We ran r²SCAN on La3CuZn2Sn3 (space group P-62m) and found that its magnetic moment per atom is 0.10 μ_B/atom.

When AuSeBr (space group P21/c) is calculated with r2SCAN+D4, the cell volume per atom is 28.5 Å³ per atom. In the lab, AuSeBr (Pnma) shows a volume of 25.44 Å³/atom (diffraction).

When BaPaTaO6 (space group F-43m) is calculated with r²SCAN, the heat of formation is -3.44 eV atom⁻¹.

We ran r²SCAN on LaCo3 (space group R-3m) and found that its E_compound − E_competing phases is -16 meV/atom and its electronic density of states at the Fermi level N(EF) is 0.81 per eV per atom.

When ZrOS (space group Pnma) is calculated with PBE, the magnetic moment per atom is 0.00 μ_B/atom.

When YbHf2Ta3Ge3 (space group I4/mmm) is calculated with r²SCAN (remark: the magnetic order is undecided), the magnetic moment per atom is 0.03 μ_B/atom.

When LiLuO2 (space group I41/amd) is calculated with DD-r2SCANH with spin-orbit coupling, the Eg^dir − Eg (DD-r2SCANH) is 0.00 eV.

When CaPt(CN)2 (space group Amm2) (compare: mixture) is calculated with PBE, the DFT-PBE atomic volume is 19.34 Å³ per atom and the PBE formation energy is -0.360 eV atom⁻¹.